First-principles data

Cd2Pb2S5Sn (space group R3m, rhombohedral) | LDA | E_form: -0.65 eV per atom
CuOSSr (space group Pm, monoclinic), uniaxial strain ∥ [100]: -1% | LDA | atomic volume: 16.7 Å³ per atom
TaNbP2 (space group Pc), -2% biaxial strain in the (001) plane | PBEsol | total energy per atom referenced to zero strain: 16.37 meV/atom | average in-plane stress (tensile positive): -8.690 GPa
zinc blende aluminium antimonide | PBE+D3 (remark: doubtful: the k-points may have missed a band edge, or a crossing of bands) | electron effective mass m*: 0.35 m_0 [lab value: electron mass = 0.3 m_e (approximate)]
hexagonal diamond elemental silicon (space group P6_3/mmc, hexagonal), (0001) plane strained biaxially by +4.5% | HSE06 | calculated bandgap: 0.86 eV [lab value: unstrained Si (4-layer polytype, P63/mmc): band gap = 1.2 eV (optical transmission)]
Al4As5Ga4N3 (space group Pm, monoclinic) | RPBE | DOS within ~0.4 eV of EF: 0.077 states/eV per atom
Mg3S2Se2Zn (space group I4/mmm, tetragonal) | PBE | unit-cell parameter a: 5.327 Å | c lattice constant: 10.73 Å | crystal density: 3.929 g cm⁻³ | average nearest-neighbor distance: 2.660 Å
MoSeTe (space group P-6m2, hexagonal) | PBE+D3(BJ) | lowest Γ-point phonon frequency excluding acoustic modes (imaginary reported as negative): 30.89 cm-1
CGe2Si (space group Cm, monoclinic), uniaxial strain ∥ [001]: +3% | r²SCAN | unit-cell parameter a: 11.59 Å | length of lattice vector b: 3.536 Å | c lattice constant: 6.457 Å | crystal density: 4.713 g cm⁻³ | average nearest-neighbor distance: 2.083 Å | minimum first-shell coordination distance d_min of Si: 1.930 Å
CrMnSe2 (space group P-3m1, trigonal), P = 5 GPa | PBE (remark: not the ground state) | unit-cell parameter a: 3.715 Å | c lattice constant: 5.771 Å | crystal density: 6.375 g cm⁻³ | average nearest-neighbor distance: 2.571 Å | minimum first-shell coordination distance d_min of Cr: 2.557 Å | longest Cr–X distance (X = first-shell neighbor): 2.886 Å
C2Ge4PbSi5 (space group Cm, monoclinic), (001) plane strained biaxially by +0.5% | r²SCAN | longest Pb–X distance (X = first-shell neighbor): 2.655 Å | relative change in the (001) interplanar spacing: -0.213 %
cubic K2SnBr6 (space group Fm-3m) | PW91 | calculated bandgap: 1.10 eV
wurtzite gallium(III) antimonide (space group P6_3mc, hexagonal), P = 4 GPa | r²SCAN | calculated bandgap: 0.55 eV [lab value: GaSb (P63mc): band gap = 0.84 eV (nanostructure, monochromated valence EELS onset)]
CuGeInS4 (space group I-4, tetragonal), (001) plane strained biaxially by -2.4% | LDA | calculated smallest valence-to-conduction band gap at the same k-point: 1.134 eV
lead zirconate titanate 50/50 (space group Pmm2, orthorhombic), under biaxial strain of -2.25% in the (001) plane, other dimensions fixed | PBEsol (remark: doubtful) | directionally averaged hole effective mass (harmonic mean): 0.463 m_0
barium zinc fluoride (space group R-3m, rhombohedral) | PET-MAD-S 1.6 (machine-learned potential) | E_form: -3.21 eV per atom
O6SnSr2Ti (space group P4/mmm, tetragonal), initial space group P4/mmm | PBE | calculated smallest valence-to-conduction band gap at the same k-point: 2.397 eV
AgInS2 (space group Fdd2) | SevenNet-l3i5 (machine-learned potential) | atomic volume: 25.3 Å³ per atom [lab value: AgInS2 (R-3m): volume = 19.76 Å³/atom (diffraction)]
w-aluminium nitride | mBJ | directionally averaged hole effective mass (harmonic mean): 0.768 m_0
Al3IrRh2 (space group C2/m, monoclinic), (001) plane strained biaxially by -2.4% | PBEsol | atomic volume: 12.8 Å³ per atom
CuAu-ordered InGaP2 (space group P-4m2), -1.5% biaxial strain in the (001) plane | HSE06@PBE | calculated smallest valence-to-conduction band gap at the same k-point: 1.556 eV [lab value: unstrained Ga0.5In0.5P (alloy, F-43m): band gap = 1.9 eV (298 K, direct, random alloy (disordered Ga/In))]
MoNa2O6Si (space group R-3, rhombohedral) | PET-OMAD-S (machine-learned potential) (remark: without LO-TO splitting) | highest Γ-point phonon frequency: 920 cm-1
In2SbF (space group P-6m2) | rev-vdW-DF2 | E_form: -0.68 eV per atom
Al4P3N (space group Amm2) | PBE (remark: doubtful) | elastic Debye temperature θD: 550.5 K
Br2Cs3O2Rb3 (space group Fmmm, orthorhombic) | PBE (remark: doubtful: the gap is so narrow that the bands may be inverted) | directionally averaged hole effective mass (harmonic mean): 0.836 m_0
In3GaSe4 (space group P3m1), +1.5% uniaxial strain along [1-100], other dimensions held | HSE06@PBE | calculated bandgap: 0.82 eV
MgSn5O6 (space group P4mm) | revPBE+D3 | electron effective mass m*: 0.34 m_0
ZrSi2-type hafnium disilicide | PBEsol | unit-cell parameter a: 3.653 Å | length of lattice vector b: 14.37 Å | c lattice constant: 3.636 Å | crystal density: 8.165 g cm⁻³ | average nearest-neighbor distance: 2.553 Å | minimum distance from Hf to any other atom: 2.674 Å [lab value: a = 3.677, b = 14.55, c = 3.649 Å (X-ray diffraction, on the paper's own axes), density = 8.03 g/cm³ (theoretical density)]
GeSiP2 (space group P3m1), at 0.5 GPa | GLLB-SC | directionally averaged hole effective mass (harmonic mean): 0.471 m_0
HfWTi2O8 (space group Cmm2) | PBE (remark: doubtful: it includes the strain energy of another functional's geometry) | E_form: -2.85 eV per atom
Br3ClCr2I2, sheet, biaxial in-plane strain ε = +1% | HSE06 (remark: doubtful) | ionization potential: 7.26 eV
InP2Tl (space group R3m, rhombohedral) | PBE+D4 | E_form: -0.01 eV per atom